Calculated properties

Crystal; Space group; Case; Theory; Result; experiment
calcite-type VBO₃; -; -2.4% isotropic strain within the (0001) plane; DFT-PBEsol; "cell parameter a 4.487 Å; length of lattice vector c 14.80 Å; calculated density 4.237 g/cm^3; mean nearest-neighbour distance 1.498 Å; shortest O–neighbor distance in the first coordination shell 1.375 Å; maximum first-shell O–neighbour separation r_max 1.375 Å"; unstrained VBO3 (R-3c): a = 4.573, c = 14.32 Å (diffraction)
K₃TaO₈; I4̄2m, #121; -0.8% isotropic strain within the (001) plane; DFT-r2SCAN; "cell parameter a 6.757 Å; length of lattice vector c 7.806 Å; calculated density 3.972 g/cm^3; mean nearest-neighbour distance 1.841 Å; shortest Ta–neighbor distance in the first coordination shell 2.005 Å; maximum first-shell Ta–neighbour separation r_max 2.058 Å"; unstrained K3TaO8 (K3CrO8 type, I-42m): a = 6.79, c = 7.9 Å
Hf3ZrO8; P-42m; +1% uniaxial strain along [001]; DFT-PBEsol; "cell parameter a 5.030 Å; length of lattice vector c 5.207 Å; calculated density 9.512 g/cm^3; mean nearest-neighbour distance 2.047 Å; shortest Hf–neighbor distance in the first coordination shell 2.037 Å; maximum first-shell Hf–neighbour separation r_max 2.050 Å"; -
MoSeTe; R3m, #160; -; PBE+D3(BJ); "cell parameter a 3.390 Å; length of lattice vector c 19.68 Å; calculated density 7.697 g/cm^3; mean nearest-neighbour distance 2.594 Å"; -
NaLiCu2O4; P-1; +0.5% biaxial strain in the (010) plane; DFT-PBE; "cell parameter a 3.458 Å; lattice constant b 5.157 Å; length of lattice vector c 5.274 Å; calculated density 4.134 g/cm^3; mean nearest-neighbour distance 1.949 Å; shortest Li–neighbor distance in the first coordination shell 2.142 Å"; -
Fe₃CoB₄; Pm, #6; -0.75% isotropic strain within the (001) plane; DFT-PBE; "cell parameter a 3.941 Å; lattice constant b 2.948 Å; length of lattice vector c 5.416 Å; calculated density 7.118 g/cm^3; mean nearest-neighbour distance 1.952 Å; shortest Co–neighbor distance in the first coordination shell 2.095 Å"; -
Sb₃GaSe₄Te₂; -; isolated sheet; DFT-PBE; "cell parameter a 4.124 Å; lattice constant b 6.673 Å; mean nearest-neighbour distance 2.681 Å; vertical height h between the lowest and highest atoms 8.078 Å; shortest Ga–neighbor distance in the first coordination shell 2.427 Å; maximum first-shell Ga–neighbour separation r_max 2.550 Å"; -
LiCr₂InF₈; I422, #97; -2.4% isotropic strain within the (001) plane; DFT-PBE; "cell parameter a 5.167 Å; length of lattice vector c 10.56 Å; calculated density 4.450 g/cm^3; mean nearest-neighbour distance 2.027 Å; shortest In–neighbor distance in the first coordination shell 2.224 Å; maximum first-shell In–neighbour separation r_max 2.224 Å"; -
YV₂CoH₆; Amm2, #38; -; DFT (LDA); "cell parameter a 4.408 Å; lattice constant b 3.309 Å; length of lattice vector c 10.42 Å; calculated density 5.588 g/cm^3; mean nearest-neighbour distance 1.709 Å"; -
Ag₂VCrO₄; P2/c, #13; -; PBE+U; "cell parameter a 6.464 Å; lattice constant b 6.116 Å; length of lattice vector c 5.344 Å; conventional-cell β 104.7 deg"; -
WMo₄As₃P₂; Cm, #8; +2% isotropic strain within the (010) plane; DFT-PBE; "cell parameter a 14.66 Å; lattice constant b 3.253 Å; length of lattice vector c 6.762 Å; calculated density 8.846 g/cm^3; mean nearest-neighbour distance 2.507 Å; shortest Mo–neighbor distance in the first coordination shell 2.484 Å"; -
theta-Al₂O₃; -; -1.5% isotropic strain within the (001) plane; DFT-PBEsol; "cell parameter a 11.63 Å; lattice constant b 2.875 Å; length of lattice vector c 5.685 Å; calculated density 3.670 g/cm^3; mean nearest-neighbour distance 1.783 Å; shortest Al–neighbor distance in the first coordination shell 1.751 Å"; "Al2O3 (C2/m): a = 11.86, c = 5.63 Å (powder, X-ray diffraction, on the paper's own axes); unstrained Al2O3 (θ, C2/m): density = 3.56 g/cm³ (293 K)"
Hf₂ZrC₃; P3̄m1, #164; -; DFT-PBE; "cell parameter a 3.304 Å; length of lattice vector c 8.092 Å; calculated density 10.51 g/cm^3; mean nearest-neighbour distance 2.334 Å"; -
RhCoAl₂; P4/mmm, #123; -; DFT-PBE; "cell parameter a 4.144 Å; length of lattice vector c 2.946 Å; calculated density 7.083 g/cm^3; mean nearest-neighbour distance 2.542 Å"; -
Na₂LiBi₃S₆; P2/m, #10; -; DFT-PBE; "cell parameter a 6.856 Å; lattice constant b 4.064 Å; length of lattice vector c 9.822 Å; calculated density 5.297 g/cm^3; mean nearest-neighbour distance 2.739 Å; conventional-cell β 92.17 deg"; -
Sn₂Ge₃SiN₈; C2, #5; +3.6% isotropic strain within the (001) plane; DFT-PBE; "cell parameter a 10.35 Å; lattice constant b 7.208 Å; length of lattice vector c 7.110 Å; calculated density 5.407 g/cm^3; mean nearest-neighbour distance 1.870 Å; shortest Si–neighbor distance in the first coordination shell 1.792 Å"; -